Calculated properties

Formula	Symmetry	System	observed	Functional	Atomic volume [A^3/atom]
8H-CSi	P63mc, hexagonal	starting from P63mc structure 2	volume 10.34 Å³/atom (8-layer polytype, diffraction)	GFN1-xTB (tight binding)	11.3